Computed values

- cubic GeTe [Fm-3m]: PBEsol compression modulus 58 GPa; vs expt.: GeTe (rhombohedral, R3m): bulk modulus 38.7 GPa (ceramic, 300 K, derived from ultrasonic sound velocities)
- HfNiGe (hafnium nickel germanide) [F-43m], -2% biaxial strain in the (001) plane: PBE lowest optical phonon frequency at Γ (imaginary shown as negative) 181.4 cm^-1
- Sc4InBAs6 [P3m1]: HSE06 calculated direct gap E_g,dir 0.333 eV
- cubic indium nitride: PBEsol compression modulus 135 GPa; vs expt.: InN (wurtzite, P63mc): bulk modulus 125.5 GPa (X-ray diffraction)
- Ba2ZrRuO6 [P4/mmm]: PBE DOS within ~0.2 eV of E_F 0.272 states/eV per atom
- Al3As2Sb [I-4m2], +1.5% uniaxial strain along [001]: PBE effective mass of electrons 0.10 m0
- LaYGa2O6 [P3m1]: PBEsol volume 12.2 Å³/atom
- CdZnW4O10 [Amm2]: r2SCAN ρ 8.025 g/cm³, average nearest-neighbor distance 1.932 Å, cell parameter a 10.74 Å, lattice constant b 3.474 Å, unit-cell edge length c 11.90 Å, average nearest-neighbor distance at the 6-coordinate W site 2.124 Å
- ErTaO4 [I-4m2]: PBEsol DOS within ~0.2 eV of E_F 1.071 states/eV per atom, spin polarization near the Fermi level -100 %, largest atomic spin magnetic moment 2.859 μB
- gamma-molybdenum monocarbide, at 12 GPa: RPBE lowest optical phonon frequency at Γ (imaginary shown as negative) 554.2 cm^-1
- SnSi2Ge3 [Imm2], -0.5% uniaxial strain along [001]: r2SCAN energy difference ΔE with respect to the unstrained lattice 0.213 meV per atom, uniaxial stress (tension positive) -0.507 GPa
- B4N3As [Cm]: PBE DOS within ~0.2 eV of E_F 0.017 states/eV per atom